DFT results

Crystal & Symmetry & Case & Method & Remark & Result & experiment \\
\hline
LaIr3Si2 & P6/mmm & - & DFT-PBEsol & - & volume 16.6 Å³ per atom & - \\
copper & - & uniaxial strain ∥ [111]: +1.6% & DFT (LDA) & - & volume 11.0 Å³ per atom & unstrained Cu (Fm-3m): volume 11.49 Å³/atom (180 K, diffraction) \\
Hf2VPtSi4 & Pm & uniaxial strain ∥ [100]: +1% & SCAN & - & computed band gap 0.00 eV & - \\
Cs2HfCl6 & Fm-3m & - & DFT-r2SCAN & - & bulk modulus 12 GPa & - \\
Hf3CN2 & Cmcm & - & DFT-r2SCAN & - & volume 11.9 Å³ per atom & - \\
Fe9NiPtPd & Pm & - & LDA (VWN) & - & density of states within about 0.4 eV of the Fermi level 1.127 states/eV per atom; spin polarisation near the Fermi level -38.05 %; largest spin moment on one atom 2.664 μB & - \\
GeSi3O8 & Cmmm & - & rigid-ion Morse (force field) & - & lowest optical phonon at the zone centre (negative if imaginary) 191.8 cm⁻¹ & - \\
beryllium selenate & I-4 & - & DFT-PBEsol & - & electron effective mass 0.78 electron masses & - \\
Al6ScInN8 & R-3m & - & DFT-PBE & - & volume 9.4 Å³ per atom & - \\
BaTaS3 & P63/mmc & - & DFT-PBEsol & - & elastic constant C33 169.6 GPa; elastic constant C44 2.44 GPa; Poisson's ratio (Hill average) 0.381 & - \\
HfPt3S8 & C2/m & using the HfPt3Se8 cell parameters & PBE+D3(BJ) & - & mean distance to the nearest neighbour 2.446 Å; mean distance from the S site to its 3 nearest neighbours 2.476 Å & - \\
PbGeO2 & P4/nmm & - & DFT (LDA) & - & electron effective mass 0.36 electron masses & - \\
GeSi2N4 & Pm & +3% biaxial strain parallel to (001), zero out-of-plane strain & GFN1-xTB (tight binding) & - & computed smallest direct gap 3.357 eV & - \\
tungsten disulfide & P6_3/mmc & -1.5% (0001) biaxial strain & DFT (LDA) & - & volume 16.7 Å³ per atom & unstrained WS2 (P63/mmc): volume 17.68 Å³/atom (diffraction) \\
W2Mo2S3Te5 & Pm & +0.75% uniaxial strain along [100] & PBE+D3(BJ) & - & hole mass (harmonic mean over directions) 2.049 m_e; energy relative to the unstrained cell 0.520 meV/atom; uniaxial stress, positive in tension 1.133 GPa & - \\
NaCr3Fe2O8 & R-3m & - & PBE+U & - & volume 11.0 Å³ per atom & - \\
BaCaNb2O6 & P4/mmm & - & SevenNet-l3i5 (machine-learned potential) & - & shear modulus (Hill average) 62.12 GPa; Young's modulus (Hill average) 165.9 GPa; elastic constant C11 323.8 GPa; elastic constant C12 96.14 GPa; elastic constant C13 87.73 GPa; elastic constant C33 321.3 GPa & - \\
PrYAl4 & F-43m & - & DFT-PBE & - & magnetic moment 0.43 μB per atom & - \\
rock-salt HfC & Fm-3m & -0.5% biaxial strain in the (001) plane & DFT-PBEsol & without LO-TO splitting & highest zone-center phonon 466 cm⁻¹ & - \\
lithium oxide & Pn-3m & - & PET-OMat-S (machine-learned potential) & - & volume 12.2 Å³ per atom & Li2O (Fm-3m): volume 8.19 Å³/atom (diffraction) \\
Hf2S & P63/mmc & -0.5% biaxial strain in the (11-20) plane & PET-OMat-S (machine-learned potential) & - & energy relative to the unstrained cell 0.673 meV/atom; mean in-plane stress, positive in tension -1.148 GPa & - \\
Hf2Zr2C3N & R3m & - & DFT-PBEsol & - & density of states within about 0.2 eV of the Fermi level 0.158 states/eV per atom & - \\
W3MoO12 & Amm2 & uniaxial strain ∥ [010]: -2.4% & PET-MAD-S 1.6 (machine-learned potential) & - & volume 13.9 Å³ per atom & - \\
fcc lead & - & - & DFT-r2SCAN & - & volume 31.1 Å³ per atom & volume 30.33 Å³/atom (diffraction) \\